compound, space group, system, measured, functional, remark, result
Al3B5N5Sb3, P3m1, -, -, SCAN+rVV10, -, volume 12 Å³/atom
Al2CuIS3, Cm, -, -, r²SCAN, -, volume 22 Å³/atom
Po2SSeZn4, I-42m, +1% uniaxial strain along [110], -, HSE06, -, volume 27 Å³/atom
As2Ca4ClI, R-3m, R-3m order with 40% unlike pairs, -, r²SCAN, -, lattice constant a 4.334 Å; lattice constant c 42.61 Å; density 3.396 g/cm³; mean distance to the nearest neighbour 2.989 Å
ordered Fe2Ga0.5Al2.5, P4/mmm, spins alternating (110) planes, -, PBEsol, -, density of states within about 0.4 eV of the Fermi level 0.815 states/eV per atom; largest spin moment on one atom 0.708 μB; energy relative to the ferromagnetic start 9.94 meV per Fe atom
AsPd5, C2/m, -, "AsPd5 (complex): band gap 0 eV (a metal, no gap)", HSE06, -, calculated band gap 0.0 eV
AlIn3N2P2, Cm, -, -, optB88-vdW, -, density of states within about 0.2 eV of the Fermi level 0.082 states/eV per atom
C2Ge6Si7Sn, R3m, -0.8% biaxial strain in the (0001) plane, -, PET-OMat-S (machine-learned potential), -, volume 19 Å³/atom
HfNi4Si4Ti2Zr, Cm, +1.6% uniaxial strain along [100], -, v2-sregTM, -, density of states within about 0.4 eV of the Fermi level 0.636 states/eV per atom
AuGa2PdZr2, P3m1, P3m1 order with 25% unlike pairs, -, HSE06, -, calculated band gap 0.0 eV
C5H4Br2OS2, C2/c, at 1 GPa, -, rVV10, -, hole mass (harmonic mean over directions) 0.878 m_e
ferroelectric orthorhombic hafnia, -, -, HfO2 (phase not stated): band gap 5.8 eV (approximate), PBEsol, -, calculated band gap 4.3 eV
thallium hexachlorostannate, Fm-3m, +0.75% biaxial strain in the (001) plane, unstrained Tl2SnCl6 (Fm-3m): volume 27.53 Å³/atom (diffraction), LDA, -, volume 25 Å³/atom
Ag2Cu5, R-3m, -, -, PBEsol, -, volume 13 Å³/atom
Ca2CdSe4Zn, Pmm2, -, -, PBEsol, -, median energy of the optical transitions 4.983 eV; energy relative to the I-42m order 5.613 meV/atom
PbTiSe3, Amm2, -, -, RPA@r²SCAN, -, formation energy -0.7 eV/atom
C4H4TlI3N2, P-1, +0.75% uniaxial strain along [010], -, r²SCAN+D3(BJ), -, calculated smallest direct gap 2.202 eV
CoCu8Ti7, Pmm2, -3% uniaxial strain along [001], -, MACE-MPA-0 (machine-learned potential), -, volume 14 Å³/atom
BeHgS3Zn, Imm2, -, -, MGGAC, -, calculated smallest direct gap 2.277 eV
CoNi3Ru6, P4mm, -2.4% biaxial strain in the (001) plane, -, PBEsol, -, volume 12 Å³/atom
NaO9Sr3Ta2, P-3m1, -, -, PBEsol, -, lowest optical phonon at the zone centre (negative if imaginary) -139.5 cm⁻¹
CrSn3, I4/mmm, -, -, HSE06, -, formation energy 0.2 eV/atom
NiPd2Sn4, R-3m, -, -, SevenNet-l3i5 (machine-learned potential), without LO-TO splitting, highest zone-center phonon frequency 207 cm-1
Sc3CuAu, P2/m, -, -, PET-OMat-S (machine-learned potential), -, shear modulus (Hill average) 28.54 GPa; Young's modulus (Hill average) 76.19 GPa; Poisson's ratio (Hill average) 0.335; longitudinal speed of sound in a polycrystal 4.300 km/s; transverse speed of sound in a polycrystal 2.143 km/s; elastic Debye temperature 258.9 K
NbWMn4, P-3m1, +1% biaxial strain in the (0001) plane, -, HSE06, "doubtful: the average over energy may be far from the value at the Fermi level itself, and can even change the other way", density of states within about 0.4 eV of the Fermi level 0.820 states/eV per atom
RhTa, Pmma, -, -, r²SCAN-L, -, density of states within about 0.4 eV of the Fermi level 0.823 states/eV per atom
CsHoSe2, R-3m, -, -, PBEsol, -, formation energy -1.7 eV/atom
AgAlO8SSe, C2/m, C2/m order with 100% unlike pairs, -, r²SCAN, -, volume 13 Å³/atom
Au2CuIn, Pmmn, -, -, r²SCAN+SOC, doubtful: it includes the strain energy of another functional's geometry, formation energy -0.1 eV/atom
MnPt7, R-3m, -, -, r²SCAN, -, shear modulus (Hill average) 75.04 GPa; Young's modulus (Hill average) 204.6 GPa; elastic constant C11 360.5 GPa; elastic constant C12 203.3 GPa; elastic constant C13 189.4 GPa; elastic constant C33 362.8 GPa
AlTa2V3, P4/mmm, -, -, PBEsol, -, formation energy -0.1 eV/atom
CoRuSc4, P4/mmm, +1.5% biaxial strain in the (001) plane, -, PBEsol+SOC, -, net magnetic moment 0.1 μB/atom